CdI2-type hafnium(IV) sulfide, ultrathin sheet, 3L
functional: DFT-PBEsol
E_vac − E_CBM: 5.37 eV

beta-indium(II) selenide, ultrathin sheet, 2L
functional: PBE+D3(BJ)
E_vac − E_CBM: 4.55 eV
experiment: InSe (layered, R3m): electron affinity 4.45 eV (few layers)

Sn3S2Te2Se2, sheet
functional: DFT-PBEsol
remark: doubtful
E_vac − E_CBM: 5.26 eV

ordered InP0.5As0.5 (R3m), (11-20)-oriented surface, 8.5 Å thick film
functional: r²SCAN+D4
E_vac − E_CBM: 3.88 eV

ditantalum pentoxide (Ta2O5) (Cmmm), (010)-oriented surface, 13.1 Å thick film
functional: HSE06@PBE
E_vac − E_CBM: 3.96 eV
experiment: Ta2O5 (phase not stated): electron affinity 3.3 eV

trigonal tellurium, (0001)-oriented surface, 6.0 Å thick film
functional: DFT-PBE
E_vac − E_CBM: 5.13 eV
experiment: Te (P3121): electron affinity 4.6 eV

InGa2P2As (Imm2), (100)-oriented surface, 4.0 Å thick film
functional: HSE06@PBE
E_vac − E_CBM: 3.34 eV

caesium triiodide (CsI3) (Pnma), (001)-oriented surface, 5.2 Å thick film
functional: PW91
E_vac − E_CBM: 4.12 eV

GeAsSe (Pnna), ultrathin sheet, 3L
functional: PBEsol+D3(BJ)
E_vac − E_CBM: 3.80 eV

GeC (P-6m2), sheet, 2 layers
functional: AM05
remark: doubtful
E_vac − E_CBM: 2.86 eV

WZ indium monoarsenide, (10-10)-oriented surface, 14.9 Å thick film
functional: HSE03
E_vac − E_CBM: 4.17 eV
experiment: InAs (F-43m): electron affinity 4.9 eV

orthorhombic thallium monoiodide, ultrathin sheet, 2L
functional: rev-vdW-DF2
E_vac − E_CBM: 2.99 eV
experiment: TlI (Cmcm): electron affinity 3 eV

indium monochloride (InCl) (Cmcm), (001)-oriented surface, 11.3 Å thick film
functional: DFT-PBE
E_vac − E_CBM: 3.22 eV

SnHfO3 (R-3), ultrathin sheet, 1L
functional: DFT (LDA)
E_vac − E_CBM: 2.26 eV

PbBr2 (Cmce), sheet, 3 layers
functional: rev-vdW-DF2
E_vac − E_CBM: 4.50 eV

zinc-blende gallium mononitride, (110)-oriented surface, 8.0 Å thick film
functional: BLYP
E_vac − E_CBM: 4.16 eV
experiment: GaN (wurtzite, P63mc): electron affinity 4.2 eV

LiMgH3 (R3c), (11-20)-oriented surface, 5.0 Å thick film
functional: hybrid DFT (HSE06)
E_vac − E_CBM: 1.91 eV

w-aluminium nitride, (10-10)-oriented surface, 16.3 Å thick film
functional: HSE06@PBE
E_vac − E_CBM: 2.59 eV
experiment: AlN (P63mc): electron affinity 1.9 eV

diantimony trisulfide (Sb2S3) (R-3m), ultrathin sheet, 2L
functional: HSE06@PBE
E_vac − E_CBM: 4.93 eV

zinc tin trioxide (ZnSnO3) (C2/m), (100)-oriented surface, 12.6 Å thick film
functional: HSE06@PBE
E_vac − E_CBM: 5.38 eV

HfSSe (P3m1), ultrathin sheet, 1L
functional: DFT (LDA)
remark: doubtful
E_vac − E_CBM: 5.39 eV

Ga2AlAs3 (Imm2), (010)-oriented surface, 12.1 Å thick film
functional: DFT (LDA)
E_vac − E_CBM: 4.45 eV

rock-salt ScN (Fm-3m), (001) surface, 20.3 Å film
functional: LAK
E_vac − E_CBM: 3.39 eV

YScInN3 (C2/m), (100)-oriented surface, 9.8 Å thick film
functional: DFT (r2SCAN)
E_vac − E_CBM: 2.18 eV